Mg6Be24Se25S5 [Pm] by r2SCAN+rVV10, harmonic → highest q = 0 phonon frequency from the analytic part of the r2SCAN dynamical matrix 616 cm^-1, min. optical phonon freq. at Γ (DFT-r2SCAN, neg. if imag.) 18 cm^-1, r²SCAN mean phonon frequency 305 cm^-1, zero-point energy (r2SCAN) 56.8 meV per atom, upper-to-lower edge frequency ratio of the lowest phonon band gap (r2SCAN, 1 if no gap) 1.02, maximum phonon energy ħω_max (r²SCAN) 618 cm^-1
fluorite-type PtSn2 [Fm-3m] by DFT (r2SCAN) → resistivity ρ at 300 K 11.7 μΩ-cm
LiPdF5 [C2/c], (110) face by DFT (r2SCAN) (remark: perhaps lowered by a distortion) → surface energy 0.77 J/m²
BaYAlTiO6 [Cm] by DD-RSH-CAM with spin-orbit coupling → calculated smallest vertical gap relative to the band gap E_g, both from DD-RSH-CAM 0.00 eV
WFeSi [F-43m] by hybrid DFT (HSE06) → calculated band-gap energy 0.58 eV
Cd2TiNbO6 [R-3], pH: 7 by a Pourbaix diagram (r2SCAN, with tabulated energies of ions and oxides) → thermodynamic driving force for aqueous decomposition at pH 7 and a potential of 1.23 V 0.17 eV per atom, fraction of non-O, non-H atoms dissolved or released as gas at pH 7 and 1.23 V 38 %, volume ratio of oxygen-containing solid products to the parent phase at pH 7 and 1.23 V 0.6
Ba3Y4O9 [R32] by DD-r2SCANH with spin-orbit coupling → calculated band-gap energy 5.82 eV [observed: Ba3Y4O9 (R3): band gap 5.59 eV (powder, diffuse reflectance)]
ZnB2O4 (zinc metaborate) [I-4] by DFT (r2SCAN) → shear modulus 111 GPa, Young's modulus 282 GPa